Simulation summary

optB88-vdW predicts that Ni6GeSi in P4/mmm (-3% biaxial strain in the (001) plane, other dimensions held) (remark: doubtful) has a D(E) averaged from about 0.2 eV below to about 0.2 eV above EF of 0.445 states/eV per atom.

DFT (LDA) predicts that PdNi₇ in P2/m ((001) biaxial strain, ε = +1.5%) has a D(E) averaged from about 0.2 eV below to about 0.2 eV above EF of 1.725 states/eV per atom, a spin polarization near the Fermi level of -79.33 % and a largest on-site spin moment of 0.662 Bohr magnetons.

DFT-PBE gives AuCuIn in F-43m a D(E) averaged from about 0.2 eV below to about 0.2 eV above EF of 0.395 states/eV per atom.

DFT-PBE predicts that Mn₃RhN in Pm3̄m ((001)-plane biaxial strain: +3.6%, cell clamped out of plane) (remark: doubtful) has a D(E) averaged from about 0.2 eV below to about 0.2 eV above EF of 1.446 states/eV per atom.

DFT-PBEsol predicts that Cu2In2SnSb in P-4m2 has a D(E) averaged from about 0.2 eV below to about 0.2 eV above EF of 0.334 states/eV per atom.

DFT-r2SCAN gives Ba3P in P63/mcm (at 2 GPa) a D(E) averaged from about 0.2 eV below to about 0.2 eV above EF of 1.173 states/eV per atom.

rVV10 gives SbNiTe₃ in C2/m (pressurized to 4.5 GPa) a D(E) averaged from about 0.2 eV below to about 0.2 eV above EF of 0.528 states/eV per atom.

PBE+D3(BJ) predicts that VReSTe3 in P3m1 (at 1 GPa) has a D(E) averaged from about 0.2 eV below to about 0.2 eV above EF of 0.767 states/eV per atom.

rev-vdW-DF2 predicts that GaGe₂SbTe₅ in P3m1 has a D(E) averaged from about 0.2 eV below to about 0.2 eV above EF of 0.305 states/eV per atom.

DFT-PBEsol predicts that MoTl₂B₂ in Imm2 has a D(E) averaged from about 0.2 eV below to about 0.2 eV above EF of 0.387 states/eV per atom.

revPBE gives La₂MoN₂O₂ in P6̄m2 (pressurized to 20 GPa) (remark: doubtful) a D(E) averaged from about 0.2 eV below to about 0.2 eV above EF of 0.262 states/eV per atom, a spin polarization near the Fermi level of -36.07 % and a largest on-site spin moment of 0.875 Bohr magnetons.

DFT-PBEsol predicts that hexagonal TaSi₂ has a D(E) averaged from about 0.2 eV below to about 0.2 eV above EF of 0.366 states/eV per atom, a GH of 152.2 GPa, a Young's modulus (Voigt–Reuss–Hill average) of 363.1 GPa, an E − E(P6422) of 0.00 meV per atom, a Poisson's ratio νH in the Hill approximation of 0.193 and an isotropic aggregate VP of 6.603 km s⁻¹. Experiment gives it a shear modulus of 151 GPa (295 K, resonant ultrasound spectroscopy), a Young's modulus of 359 GPa (295 K, resonant ultrasound spectroscopy) and a Poisson's ratio of 0.19 (295 K, resonant ultrasound).

DFT-r2SCAN predicts that Hg₂H in P3̄m1 (fixed Ag₂H cell) has a D(E) averaged from about 0.2 eV below to about 0.2 eV above EF of 0.293 states/eV per atom and a ⟨vF⟩ of 11.71 10⁵ m/s.

SCAN predicts that Ni2InSb in Fm-3m (at 8 GPa) has a D(E) averaged from about 0.2 eV below to about 0.2 eV above EF of 0.416 states/eV per atom and a ⟨vF⟩ of 4.567 10⁵ m/s.

DFT (LDA) gives FeCoSi4 in R-3m (+2.4% biaxial strain in the (0001) plane, other dimensions held) a D(E) averaged from about 0.2 eV below to about 0.2 eV above EF of 0.615 states/eV per atom.

DFT-PBE predicts that SnPb₂CGe₂ in I4̄m2 has a D(E) averaged from about 0.2 eV below to about 0.2 eV above EF of 0.234 states/eV per atom.

DFT-PBE gives WC-type MoC ([11̄00], [112̄0] shear strain component = +2.25%) a D(E) averaged from about 0.2 eV below to about 0.2 eV above EF of 0.213 states/eV per atom, a ⟨vF⟩ of 5.561 10⁵ m/s, an E(ε) − E(0) of 3.242 meV per atom and a shearing stress of 4.431 GPa.

DFT-PBEsol predicts that CaHfAsBr in Pmm2 has a D(E) averaged from about 0.2 eV below to about 0.2 eV above EF of 0.632 states/eV per atom and a ⟨vF⟩ of 5.581 10⁵ m/s.

DFT-r2SCAN gives SrFeNO₂ in P4/mmm a D(E) averaged from about 0.2 eV below to about 0.2 eV above EF of 0.432 states/eV per atom, a spin polarization near the Fermi level of 47.05 % and a largest on-site spin moment of 2.855 Bohr magnetons.

DFT (LDA) gives RuNbO₄ in Cmmm a D(E) averaged from about 0.2 eV below to about 0.2 eV above EF of 0.659 states/eV per atom, a spin polarization near the Fermi level of -38.15 % and a largest on-site spin moment of 0.628 Bohr magnetons.

DFT-PBEsol gives Nb (pressurized to 4 GPa) a D(E) averaged from about 0.2 eV below to about 0.2 eV above EF of 1.430 states/eV per atom, a ⟨vF⟩ of 5.907 10⁵ m/s and a Tm of 2796 K. Measurements on Nb (bcc, Im-3m) at ambient pressure find a melting point of 2744 K.

DFT-PBEsol gives Sb₂FeAlO₆ in C2/m a D(E) averaged from about 0.2 eV below to about 0.2 eV above EF of 0.299 states/eV per atom and a spin polarization near the Fermi level of -63.23 %.

LDA (VWN) predicts that CoIr in P3̄m1 has a D(E) averaged from about 0.2 eV below to about 0.2 eV above EF of 1.006 states/eV per atom, a ⟨vF⟩ of 3.828 10⁵ m/s, a spin polarization near the Fermi level of 1.84 % and a largest on-site spin moment of 1.546 Bohr magnetons.

DFT (LDA) predicts that SnWTe₄ in P6̄m2 has a D(E) averaged from about 0.2 eV below to about 0.2 eV above EF of 0.390 states/eV per atom.

RPBE gives AuCuSn₂ in P3̄m1 (-3.6% [0001] uniaxial strain, lateral dimensions fixed) a D(E) averaged from about 0.2 eV below to about 0.2 eV above EF of 0.302 states/eV per atom and a ⟨vF⟩ of 11.76 10⁵ m/s.

r2SCAN+rVV10 gives ordered Zr₀.₅Ti₀.₅Si in Pmmm a D(E) averaged from about 0.2 eV below to about 0.2 eV above EF of 0.458 states/eV per atom and a ⟨vF⟩ of 4.955 10⁵ m/s.

DFT-PBEsol predicts that SrLaCuO₄ in I4mm ((001)-plane biaxial strain: +3%, cell clamped out of plane) has a D(E) averaged from about 0.2 eV below to about 0.2 eV above EF of 0.250 states/eV per atom, an E(ε) − E(0) of 20.03 meV per atom and an average of the two in-plane principal stresses (tension taken as positive) of 8.052 GPa.

DFT-PBE predicts that TiAl in R3̄m has a D(E) averaged from about 0.2 eV below to about 0.2 eV above EF of 1.109 states/eV per atom, a ⟨vF⟩ of 2.803 10⁵ m/s and an E − E(P6̄m2) of 60.41 meV per atom.

DFT-r2SCAN gives Zr₄C₃N in Pm3̄m a D(E) averaged from about 0.2 eV below to about 0.2 eV above EF of 0.186 states/eV per atom.

DFT (LDA) gives Re₃B in Cmcm a D(E) averaged from about 0.2 eV below to about 0.2 eV above EF of 0.549 states/eV per atom.

MS2 gives ZrTiPt2Si4 in Pm (-0.75% biaxial strain in the (010) plane) a D(E) averaged from about 0.2 eV below to about 0.2 eV above EF of 0.343 states/eV per atom.

WC gives PtIr₃GeSi₃ in Pm a D(E) averaged from about 0.2 eV below to about 0.2 eV above EF of 0.250 states/eV per atom.